crystal	symmetry	observed	theory	mean atomic volume [Å³ per atom]
Mo4Al	I4/m	-	r2SCAN	15.4
barium manganese oxide BaMn2O4	P2_1/m, No. 11	-	r²SCAN+rVV10	13.6
CaMgFe2Ti2(PO4)6	R3, No. 146	-	r²SCAN+U	12.4
InHf3N2	P63/mmc	-	r²SCAN+rVV10	14.8
Sr2H3I	P-3m1, No. 164	-	r²SCAN+rVV10	19.5
SnS	Pnma	volume 24.19 Å³/atom (diffraction)	HSE06+D3	23.1
titanium tin nitride Ti3SnN2	P6_3/mmc, No. 194	-	r2SCAN	12.6
potassium thallium zirconium sulfide KTlZrS3	P2_1/m, No. 11	-	r²SCAN+rVV10	25.0
Sr3LaZnRuO8	Amm2, No. 38	-	r²SCAN+rVV10	13.7
platinum telluride PtTe2	P-3m1, No. 164	volume 24.43 Å³/atom (diffraction)	r2SCAN	26.1
RhAg8Ge8Si7P24	Cm	-	r2SCAN	20.1
Cd2SeO5	C2/c	-	r2SCAN	11.7